Calculated properties

Calculations on ZrNbSi$_{2}$ (space group Pmmm) (P = 7.5 GPa) with DFT (PBEsol) yield a lattice constant a of 3.655 Å, a lattice constant b of 3.784 Å, a lattice constant c of 4.531 Å, a density of 6.367 g/cm³, a mean distance to the nearest neighbour of 2.631 Å and a shortest distance from Zr to its first shell of neighbours of 2.631 Å. With AM05, we obtain for MgO (space group F-43m) a calculated band gap of 3.52 eV. Experiment gives MgO (phase not stated) a band gap of 7.8 eV (bulk value, approximate). Calculations on Ti$_{3}$W$_{4}$ (space group Fmmm) (uniaxial [001] strain of -0.8%) with DFT (PBEsol) yield a density of states within about 0.2 eV of the Fermi level of 1.205 states/eV per atom. With PBEsol+SOC, we obtain for SrRh$_{2}$ (space group Fd$\bar{3}$m) a calculated band gap of 0.00 eV. In the lab, SrRh2 (Fd-3m) shows a band gap of 0 eV (a metal, no gap). Calculations on Mo$_{4}$STe$_{7}$ (space group P3m1) (under biaxial strain of +2.4% in the (0001) plane, other dimensions fixed) with DFT-LDA yield a calculated band gap of 0.00 eV. With PET-OMAD-S (machine-learned potential), we obtain for Pb$_{3}$HgSnS$_{5}$ (space group I4mm) a formation energy of -0.43 eV/atom. Calculations on ScAl$_{2}$BN$_{4}$ (space group Pm) with SevenNet-0 (machine-learned potential) yield a volume of 10.3 Å³/atom. With MS2, we obtain for SiGe$_{2}$N$_{4}$ (space group P2$_{1}$/m) (remark: doubtful) a hole mass (harmonic mean over directions) of 1.401 m_e.